Computed values

When tetragonal Au$_{2}$CdS$_{4}$Si (#81) is calculated with r²SCAN, the shear elastic modulus is 5 GPa and the E is 12 GPa.
When the (110) surface of CoNi8 (I4/mmm) is calculated with r²SCAN, the surface energy γ is 2.56 J/m2.
We ran r2SCAN+U+rVV10 on KFeSiO4 (P21) and found that its K$_{0}$ is 48 GPa.
We ran r²SCAN on the (112) surface of YCu2Si2 (I4/mmm) and found that its surface energy γ is 1.54 J/m2.
We ran rev-vdW-DF2 on WSi4As2P4 (P-6m2) and found that its theoretical density is 4.26 g/cm3 and its E$_{compound}$ − E$_{competing}$ phases is 36 meV per atom.
We ran AMSET without the carriers' screening of phonons (r2SCAN's bands fitted to HSE06's, with spin-orbit coupling) on Cu3Au3Nb2Se8 (R3m) (temperature: 600, bands: hse06, carriers: holes, doping: 19) and found that its p-type Seebeck coefficient S (10¹⁹ cm⁻³, 600 K, AMSET) is 483 μV K⁻¹, its AMSET-calculated p-type power factor maximized over carrier concentration at 600 K is 31.1 μW/(cm K²), its AMSET best-axis power factor S²σ at optimal hole doping at 600 K is 34.1 μW/(cm K²), its p-type power factor anisotropy at 600 K (AMSET, best-axis peak over worst-axis value at the same doping) is 1.4 and its p-type zT_max at 600 K for an assumed κ$_{lat}$ is 1.17.
We ran r²SCAN on tetragonal BHfInIr$_{6}$ (#123) and found that its K$_{0}$ is 284 GPa.
In the lab, BaO6PbSi2 (Cmcm) shows a volume of 15.51 Å³/atom (296 K, diffraction). When orthorhombic BaO$_{6}$PbSi$_{2}$ (#63) is calculated with r²SCAN, the volume per atom is 15.7 Å^3/atom.
When trigonal PbSi$_{2}$SrTe$_{6}$Tl$_{2}$ (#163) is calculated with HSE06, the theoretical bandgap energy is 1.26 eV.
When cubic ScZr$_{3}$ (#221) is calculated with r²SCAN, the volume per atom is 23.4 Å^3/atom.
When monoclinic GaInTe$_{2}$ (#6) is calculated with r2SCAN+rVV10, the lattice thermal conductivity κ$_{a}$ at 300 K from r2SCAN BTE calculations is 8.66 W/m-K, the lattice contribution to the thermal conductivity along b at 300 K (Boltzmann transport, r2SCAN meta-GGA) is 9.59 W/m-K, the lattice thermal conductivity along the c axis at 300 K (BTE, r2SCAN) is 1.87 W/m-K, the phonon mean free path at which the normalized cumulative κ$_{L}$ reaches 0.5 (BTE with r2SCAN, T = 300 K) is 107.4 nm, the direction-averaged phonon thermal conductivity of the isotopically pure crystal at 300 K from the Boltzmann transport equation with r2SCAN is 6.65 W/m-K and the four-phonon scattering rate of heat-carrying phonons normalized to their total rate at 300 K (Boltzmann equation, r2SCAN functional) is 12.6 %.
We ran r2SCAN+D4 on rhombohedral AgSbTe$_{3}$ (#160) and found that its formation energy from the elements is -0.03 eV atom⁻¹.